{"formula": "orthorhombic CoAg3 intermetallic", "sg": "Cmmm", "xc": "PET-OMat-S (machine-learned potential)", "formation enthalpy [eV per atom]": 0.28}
{"formula": "HfZr2WC4", "sg": "Cm", "xc": "PBEsol", "formation enthalpy [eV per atom]": -0.74}
{"formula": "trigonal Zn3Mg3TeS2Se3", "sg": "P31m", "xc": "PBE", "formation enthalpy [eV per atom]": -0.95}
{"formula": "hexagonal AlB2N3", "sg": "P-6m2", "xc": "MACE-MPA-0 (machine-learned potential)", "remark": "doubtful: it includes the strain energy of another functional's geometry", "formation enthalpy [eV per atom]": -0.55}
{"formula": "CoAs", "sg": "Cmc21", "xc": "PBEsol", "formation enthalpy [eV per atom]": -0.34, "experiment": "CoAs (Pnma): formation enthalpy -56.9 kJ/mol"}
{"formula": "monoclinic Cu6SeTe5", "sg": "Cm", "xc": "WC", "remark": "doubtful: it includes the strain energy of another functional's geometry", "formation enthalpy [eV per atom]": 0.03}
{"formula": "monoclinic Hf2Ti5N7 (hafnium titanium nitride)", "sg": "C2/m", "case": "C2/m order with 48% unlike pairs", "xc": "PBE", "formation enthalpy [eV per atom]": -1.80}
{"formula": "orthorhombic ZrHfMo2Si4 (zirconium hafnium molybdenum silicide)", "sg": "Pmm2", "xc": "PBE", "formation enthalpy [eV per atom]": -0.35}
{"formula": "trigonal LaScGaN3 (lanthanum scandium gallium nitride)", "sg": "P3m1", "xc": "PBE", "formation enthalpy [eV per atom]": -0.89}
{"formula": "LaFe2Ge2", "sg": "I4/mmm", "xc": "PBEsol", "formation enthalpy [eV per atom]": -0.52}
{"formula": "orthorhombic Sc4Mn2Pb5 intermetallic", "sg": "Ibam", "xc": "PBE", "formation enthalpy [eV per atom]": -0.15}
{"formula": "h-ScN", "sg": "P63/mmc", "xc": "PET-OMAD-S (machine-learned potential)", "formation enthalpy [eV per atom]": -1.97, "experiment": "ScN (Fm-3m): formation enthalpy -75 kcal/mol (298 K)"}
{"formula": "orthorhombic W2MoO9 (tungsten molybdenum oxide)", "sg": "Cmmm", "xc": "WC", "formation enthalpy [eV per atom]": -2.19}
{"formula": "trigonal GaIn2PAs2", "sg": "P3m1", "xc": "PBE+D3(BJ)", "formation enthalpy [eV per atom]": -0.19}
{"formula": "hexagonal WReTe4 (tungsten rhenium telluride)", "sg": "P-6m2", "xc": "LDA", "remark": "doubtful: it includes the strain energy of another functional's geometry", "formation enthalpy [eV per atom]": 0.07}
{"formula": "monoclinic EuNd2Pd5Sn5 intermetallic", "sg": "C2/m", "xc": "PBE+U", "formation enthalpy [eV per atom]": -0.75}
{"formula": "Ga4Al3As7", "sg": "Cm", "xc": "LDA", "formation enthalpy [eV per atom]": -0.38}
{"formula": "trigonal hafnium(IV) silicate", "sg": "P-3m1", "xc": "SevenNet-l3i5 (machine-learned potential)", "formation enthalpy [eV per atom]": -2.91, "experiment": "HfSiO4 (I41/amd): formation enthalpy -2050 kJ/mol (powder, 298 K, drop solution calorimetry)"}
{"formula": "rhombohedral CuPb2O2Br", "sg": "R-3m", "xc": "MACE-MPA-0 (machine-learned potential)", "formation enthalpy [eV per atom]": -1.00}
{"formula": "tetragonal caesium aluminium hydride", "sg": "I-4m2", "xc": "PBE", "formation enthalpy [eV per atom]": -0.19, "experiment": "CsAlH4 (phase not stated): formation enthalpy -165 kJ/mol, or -0.285 eV/atom (298 K)"}
{"formula": "B8N7As", "sg": "Fmm2", "xc": "vdW-DF-cx", "remark": "doubtful: it includes the strain energy of another functional's geometry", "formation enthalpy [eV per atom]": -0.93}
{"formula": "rhombohedral Ta3CN2", "sg": "R32", "xc": "MACE-MPA-0 (machine-learned potential)", "formation enthalpy [eV per atom]": -0.78}
{"formula": "rhombohedral SrBaF2Cl2", "sg": "R-3m", "xc": "PBEsol", "formation enthalpy [eV per atom]": -3.03}
{"formula": "hexagonal TaMoTe4 (tantalum molybdenum telluride)", "sg": "P-6m2", "xc": "r2SCAN+rVV10", "remark": "doubtful: it includes the strain energy of another functional's geometry", "formation enthalpy [eV per atom]": -0.33}
{"formula": "cubic BaCd intermetallic", "sg": "Pm-3m", "xc": "MACE-MPA-0 (machine-learned potential)", "formation enthalpy [eV per atom]": -0.33}
{"formula": "ZrSn2S6 (zirconium tin sulfide)", "case": "nanosheet", "xc": "PBE", "formation enthalpy [eV per atom]": -0.71}
{"formula": "In2GaAlO6", "sg": "R3", "xc": "SevenNet-l3i5 (machine-learned potential)", "formation enthalpy [eV per atom]": -1.95}
{"formula": "PbAsSe", "case": "nanosheet", "xc": "r2SCAN", "formation enthalpy [eV per atom]": -0.03}
{"formula": "CrGa4", "sg": "Im-3m", "xc": "LDA", "remark": "doubtful: it includes the strain energy of another functional's geometry", "formation enthalpy [eV per atom]": -0.18}
{"formula": "rhombohedral TaLi2PO6", "sg": "R3", "xc": "RPBE", "remark": "doubtful: it includes the strain energy of another functional's geometry", "formation enthalpy [eV per atom]": -2.10}
{"formula": "YScAl2N4", "sg": "C2/m", "xc": "LDA", "formation enthalpy [eV per atom]": -1.97}
{"formula": "rhombohedral cadmium metastannate", "sg": "R32", "xc": "PBEsol", "remark": "doubtful: it includes the strain energy of another functional's geometry", "formation enthalpy [eV per atom]": -1.51}